Compound, Symmetry, System, measured, Theory, Remark, Result
RbK3Au2P2, Pm, -, -, r2SCAN, -, lattice parameter a 6.146 Å; lattice parameter b 6.257 Å; cell length c 6.259 Å
delafossite CuAlO2, R-3m, "Tl substituting for Al, 1 in 16", -, r2SCAN, -, lattice parameter a 2.885 Å; cell length c 16.97 Å; average distance from the dopant site to its 6 nearest neighbors 2.186 Å; relative change in volume per atom 3.050 %
CdZn3S3Se, Amm2, "Te substituting for S (next to 4 Zn), 1 in 12", -, r2SCAN, -, lattice parameter a 3.953 Å; lattice parameter b 7.993 Å; cell length c 11.26 Å; average distance from the dopant site to its 4 nearest neighbors 2.624 Å; relative change in volume per atom 2.320 %
Ti3SiGe2, P6_3/mmc, "Ta_Ti center (next to 6 Ge), site fraction 1/18", -, r2SCAN, -, lattice parameter a 3.582 Å; cell length c 18.61 Å; average distance from the dopant site to its 6 nearest neighbors 2.604 Å; relative change in volume per atom 0.226 %
ordered CdS0.75Se0.25, P3m1, "Al_Cd center (site 2 of 4), doped with 25% aluminum", -, r2SCAN, -, lattice parameter a 4.224 Å; cell length c 13.21 Å; average distance from the dopant site to its 4 nearest neighbors 2.461 Å; relative change in volume per atom -2.959 %
VCo3Ni4, I4/mmm, -, -, r2SCAN, doubtful, lattice parameter a 3.454 Å; cell length c 14.54 Å; crystal density 8.853 g/cc; avg. NN distance rNN 2.442 Å; shortest interatomic contact 2.442 Å
ordered GaTe0.25S0.75, P3m1, "Bi_Te center, site fraction 1/4", -, r2SCAN+D3(BJ), -, lattice parameter a 3.680 Å; cell length c 16.08 Å; average distance from the dopant site to its 3 nearest neighbors 2.684 Å; relative change in volume per atom -0.402 %
2H-molybdenum disulphide, P6_3/mmc, "Si_Mo center, site fraction 1/8", -, rVV10, -, lattice parameter a 3.245 Å; cell length c 12.28 Å; average distance from the dopant site to its 6 nearest neighbors 2.375 Å; relative change in volume per atom 0.686 %
FeRhPdZn, F-43m, -, -, PBEsol, -, lattice parameter a 5.971 Å
Co3B2O6, Pnnm, -, "a = 4.529, b = 5.462, c = 8.436 Å (diffraction, on the paper's own axes)", r2SCAN, not the ground state, lattice parameter a 4.532 Å; lattice parameter b 5.457 Å; cell length c 8.368 Å
SrPt4As6, C2/c, -, "a = 8.582 Å (X-ray diffraction, on the paper's own axes)", r2SCAN, -, lattice parameter a 8.640 Å; lattice parameter b 8.372 Å; cell length c 12.04 Å
CaC6, P6_3/mmc, "B_C center, doped with 2.08% boron", -, r2SCAN, -, lattice parameter a 4.342 Å; cell length c 8.903 Å; average distance from the dopant site to its 3 nearest neighbors 1.500 Å; relative change in volume per atom -0.081 %
B3InSb3As, Pmm2, -, -, r2SCAN, -, lattice parameter a 3.790 Å; lattice parameter b 3.837 Å; cell length c 11.28 Å; crystal density 5.947 g/cc; avg. NN distance rNN 2.309 Å; In–neighbour distance averaged over the 4 closest atoms 2.666 Å
SnGe2Si3N8, Pm, -, -, r2SCAN, -, lattice parameter a 7.865 Å; lattice parameter b 3.040 Å; cell length c 7.985 Å
V2CrS6, P-1, "Mo_Cr center, site fraction 1/4", -, rVV10, -, lattice parameter a 3.265 Å; lattice parameter b 7.028 Å; cell length c 7.785 Å; average distance from the dopant site to its 6 nearest neighbors 2.461 Å; relative change in volume per atom 1.722 %
Sc5AlN6, Cmmm, -, -, r2SCAN, -, lattice parameter a 4.465 Å; lattice parameter b 13.27 Å; cell length c 4.463 Å; crystal density 4.217 g/cc; avg. NN distance rNN 2.168 Å; shortest interatomic contact 2.097 Å